Computed values

* SnZrO4 (space group Cmmm), (1,1) superlattice: hybrid DFT (HSE06) calculated VBM–CBM gap 3.91 eV
* SrPo (space group Fm-3m): optB88-vdW calculated VBM–CBM gap 1.62 eV
* SnPb4Se4Te (space group R3m): HISS calculated VBM–CBM gap 0.69 eV [experimental value: SnPb4Se4Te (alloy, Fm-3m): band gap = 0.14 eV (300 K, handbook value)]
* Ca2BiSbO6 (space group R3): QSGW calculated VBM–CBM gap 4.81 eV
* Nb4C3 (space group I4/mmm): DFT (r2SCAN) calculated VBM–CBM gap 0.00 eV
* 1T-titanium(IV) selenide, +1.2% [11-20] uniaxial strain: r2SCAN+D3(BJ) calculated VBM–CBM gap 0.00 eV [experimental value: unstrained TiSe2 (1T, normal state (1x1x1), P-3m1): band gap = 0.08 eV (300 K, ARPES)]
* CdMg2O3 (space group Cmcm): AM05 calculated VBM–CBM gap 1.08 eV
* SnNi10Si (space group C2/m): hybrid DFT (HSE06) (remark: doubtful: the cell isn't fully relaxed) calculated VBM–CBM gap 0.00 eV
* Sr2AgAuCo2Si4 (space group C222): PBEsol+SOC calculated VBM–CBM gap 0.00 eV
* Y2B2O4SeS (space group Cm): hybrid DFT (HSE06) calculated VBM–CBM gap 3.53 eV
* W2NbSi6 (space group C222): DFT (r2SCAN) calculated VBM–CBM gap 0.00 eV
* SrBa2S3 (space group P-3m1): WC calculated VBM–CBM gap 2.12 eV